LaZrSbO6 [P312] by vdW-DF-C09 => enthalpy of formation -2.78 eV per atom
MnRh2Ga4 [P4/mmm] by DFT-LDA => magnetic moment per atom 0.00 μB/atom
Y2TaNbO8 [P-1] by GGA-PBEsol => enthalpy of formation -3.34 eV per atom
Ag4In2SnSb [Pm] by r²SCAN => average volume per atom 22.3 Å³ per atom
ZnS [P3m1] by r²SCAN (remark: without LO-TO splitting) => highest Γ-point phonon frequency 342 cm⁻¹; vs lab value: ZnS (F-43m): highest zone-centre phonon 278 cm⁻¹ (at 16 K, by Raman scattering)
HfMoNb [I4mm] by GGA-PBEsol => D(E) averaged from about 0.2 eV below to about 0.2 eV above E_F 1.288 states/eV per atom, average band velocity magnitude at E_F 3.323 10⁵ m/s, ΔE (vs. P4/nmm phase) -6.31 meV per atom
NO2 [P-1], P = 4.5 GPa by r²SCAN+D3(BJ) (remark: doubtful) => harmonic average of the effective mass of holes over crystal directions 1.077 m_e
MoRh2Ga [I4/mmm] by MACE-MPA-0 (machine-learned potential) => enthalpy of formation -0.33 eV per atom